{"compound": "MoCo2B4", "space_group": "No. 71", "system": "uniaxial [001] strain of -2%", "measured": "MoCo2B4 (Immm): a = 3.013, b = 3.072, c = 12.524 Å (single crystal, 293 K, single-crystal X-ray diffraction, on the paper's own axes)", "method": "DFT (PBE)", "unit-cell edge length a [Å]": 3.039, "lattice parameter b [Å]": 3.083, "length of lattice vector c [Å]": 12.19, "mass per unit volume [g/cm^3]": 7.477, "mean nearest-neighbor separation [Å]": 1.921, "min. B–1NN distance [Å]": 1.781}
{"compound": "NaAlOSe", "space_group": "No. 25", "method": "MACE-MPA-0 (machine-learned potential)", "remark": "doubtful: it includes the strain energy of another functional's geometry", "formation energy [eV/atom]": -1.4}
{"compound": "Ti5Mo2C3N4", "space_group": "No. 8", "method": "DFT (PBEsol)", "computed VBM–CBM gap [eV]": 0.0}
{"compound": "La2NiTi3O10", "space_group": "No. 119", "method": "DFT (PBE)", "remark": "doubtful: it includes the strain energy of another functional's geometry", "formation energy [eV/atom]": -2.9}
{"compound": "LaH2F", "space_group": "No. 191", "system": "+1.6% axial strain along [11-20] at fixed cross-section", "method": "DFT (PBEsol)", "ΔE vs. the undeformed cell [meV per atom]": 1.180, "uniaxial stress σ (positive in tension) [GPa]": 1.666}
{"compound": "MgCo6P4", "space_group": "No. 187", "method": "LAK", "density of states N(E) averaged over approximately E_F ± 0.4 eV [states/eV per atom]": 0.569}
{"compound": "PtSeTe", "system": "sheet", "method": "DFT (PBEsol)", "mean nearest-neighbor separation [Å]": 2.578, "z_max − z_min of the atomic positions [Å]": 2.671, "unit-cell edge length a [Å]": 3.838, "mean bond length between the Pt site and its 6 nearest neighbours [Å]": 2.587}
{"compound": "full-Heusler Li2NaSb", "space_group": "Fm-3m", "method": "DFT (PBEsol)", "wavenumber of the lowest-lying optical phonon at the Brillouin zone centre (negative if imaginary) [cm⁻¹]": 143.2}